crystal  symmetry  system  functional  remark  result  measured
cubic Ta-Nb-Co compound TaNbCo₄  F-43m, #216  -  PBEsol  -  formation energy -0.23 eV/atom  -
cubic strontium stannate  Pm-3m, #221  -  LDA  -  calculated band gap 1.80 eV  SrSnO3 (Pnma): band gap 3.9 eV (powder, 295 K, UV-Vis-NIR reflectance)
trigonal silicon disulfide  P3₂21, #154  -  PBEsol  -  elastic constant C33 111.5 GPa; elastic constant C44 26.11 GPa; Poisson's ratio (Hill average) 0.290; longitudinal speed of sound in a polycrystal 4.853 km/s; transverse speed of sound in a polycrystal 2.638 km/s; elastic Debye temperature 317.3 K  -
cubic Si₃Ge₅  P-43m, #215  -1% biaxial strain in the (001) plane  PBE  -  density 4.175 g/cm³; mean distance to the nearest neighbour 2.431 Å; shortest distance from Si to its first shell of neighbours 2.426 Å; longest distance from Si to its first shell of neighbours 2.426 Å; strain normal to the (001) plane 0.702 %  -
CuSiO3  Pmn21  at 2 GPa  LDA  -  density of states within about 0.2 eV of the Fermi level 0.423 states/eV per atom  -
Eu2CrMnBi4  Imm2  -  PBE  doubtful  density of states within about 0.2 eV of the Fermi level 0.952 states/eV per atom; spin polarisation near the Fermi level 0.87 %  -
monoclinic tantalum niobium vanadium oxide (Ta₂NbVO₁₀)  Pm, #6  -  r²SCAN  -  volume 13.5 Å³/atom  -
orthorhombic boron nitride  Fmm2, #42  +2.4% biaxial strain in the (010) plane  rev-vdW-DF2  without LO-TO splitting  highest zone-center phonon 1214 cm-1  unstrained BN (hexagonal, AA' stacking, P63/mmc): highest zone-centre phonon 1366 cm⁻¹ (Raman spectroscopy)
rhombohedral magnesium cadmium sulfide (Mg₄CdS₅)  R3m, #160  -  PBE  -  calculated band gap 2.25 eV  -
yuanjiangite (AuSn)  -  -  r²SCAN  -  volume 23.0 Å³/atom  volume 22.35 Å³/atom (diffraction)
WMo3O8  Cmmm  on the lattice of WRu3O8  r²SCAN  -  calculated band gap 0.00 eV  -
tetragonal Cr₂HF  P-4m2, #115  -  PBE  not the ground state  density 4.803 g/cm³; mean distance to the nearest neighbour 1.843 Å; lattice constant a 2.856 Å; lattice constant c 5.256 Å; mean distance from the Cr site to its 2 nearest neighbours 1.730 Å  -
monoclinic tin germanide (SnGe)  C2/m, #12  -  PBEsol  -  bulk modulus 64 GPa  -
rhombohedral hafnium zirconium nitride (HfZr₄N₅)  R-3m, #166  -2% biaxial strain in the (0001) plane  PBE  -  lattice constant a 3.177 Å; lattice constant c 40.40 Å; density 8.656 g/cm³; mean distance to the nearest neighbour 2.263 Å; shortest distance from Zr to its first shell of neighbours 2.271 Å; longest distance from Zr to its first shell of neighbours 2.312 Å  -
tantalum niobium sulfide (Ta₃NbS₈)  -  atomically thin sheet, +1% biaxial strain in its plane  PBEsol  -  density of states within about 0.2 eV of the Fermi level 0.714 states/eV per atom; energy relative to the unstrained cell 2.803 meV/atom; mean in-plane stress, positive in tension 1.515 N/m  -
monoclinic zirconium titanium oxide (ZrTi₂O₆)  C2, #5  -0.75% biaxial strain in the (100) plane  CHGNet 0.3.0 (machine-learned potential)  -  energy relative to the unstrained cell 0.150 meV/atom; mean in-plane stress, positive in tension -0.165 GPa  -